Calculated properties

Boltzmann equation in r2SCAN gives magnesium iron titanium oxide (MgFeTi4O10) (#38) (temperature: 300) a mean ratio of phonon line width to phonon frequency at 300 K (DFT-BTE, r2SCAN) of 3.20 % and a fractional contribution of intermode tunnelling to κph at T = 300 K from the phonon Boltzmann equation in r2SCAN of 10.70 %. r2SCAN, from the optical spectrum predicts that Ba5Pd2Au5 intermetallic (#12) has an intraband plasma energy ħω_p of 2.54 eV. optB88-vdW gives K2SrAu4 intermetallic (#166) a calculated band-gap energy of 0.00 eV. r²SCAN gives thallium titanium oxide (Tl2Ti4O9) (#12) a calculated band-gap energy of 3.11 eV. r²SCAN gives SrCa3Cu (P21/m) an electrical resistivity due to phonon scattering at 300 K along the least resistive direction of 19.94 μΩ-cm. r2SCAN+rVV10 predicts that the (133) surface plane of tungsten silicide (W2Si) (#70) has a surface energy γ of 3.06 J/m^2. r2SCAN+rVV10 gives calcium magnesium fluoride (CaMgF4) (#36) an εs of 11.0. vdW-DF3-opt2 predicts that ZnRe2O8 (zinc perrhenate) (#164) has a magnetization M of 0.00 μB per atom. r2SCAN+rVV10 predicts that NaCo2(SeO4)2(OH)·H2O (Cm) has a magnetization M of 0.00 μB per atom. r²SCAN predicts that calcium zinc silicide (Ca2ZnSi) (#38) has a ΔHf of -0.44 eV atom⁻¹. Experimentally, WIr3 (P63/mmc) has a volume of 14.35 Å³/atom (diffraction). r²SCAN gives D019 WIr3 a volume of 14.4 Å^3/atom. r2SCAN+U gives zinc iron chromium oxide (Zn2Fe3CrO8) (#166) a maximum magnetic moment on an individual atom of 4.01 μ_B, a magnetisation μ0M of 0.94 T and an energetic preference for ferromagnetism over the lowest-lying alternative ordering of -28 meV per magnetic atom. r²SCAN gives tantalum niobium germanide (Ta4NbGe3) (#140) a bulk modulus B0 of 206 GPa. G0W0@r2SCAN predicts that Ta2Co (I4/mcm) has a G0W0 electron lifetime at 2 eV of 5.9 fs, a G0W0 electron inelastic scattering length at 2 eV of 2.0 nm, a G0W0 electron inelastic scattering length at 5 eV of 0.5 nm, an inelastic lifetime τ of 2 eV holes in the G0W0 approximation of 4.2 fs and a hole λ_inel (2 eV, G₀W₀) of 1.0 nm. r²SCAN predicts that the (310) surface of MnCo (Pm-3m) has a surface energy γ of 2.33 J/m^2. r²SCAN gives magnesium zinc selenide (MgZn3Se4) (#121) an aa component of the lattice thermal conductivity tensor at 300 K (BTE with r2SCAN force constants) of 12.94 W/m-K, a lattice contribution to the thermal conductivity along b at 300 K (Boltzmann transport, r2SCAN meta-GGA) of 12.94 W/m-K, a lattice thermal conductivity along the c axis at 300 K (BTE, r2SCAN) of 12.88 W/m-K, a r2SCAN BTE mean free path Λ50 at 50% thermal conductivity accumulation at 300 K of 161.1 nm, a mean κ_lat at 300 K with no phonon–isotope scattering (r2SCAN phonon BTE) of 13.47 W/m-K and a fractional four-phonon contribution to the inverse lifetime of heat-carrying phonons at 300 K from Boltzmann transport theory at the r2SCAN level of 14.6 %.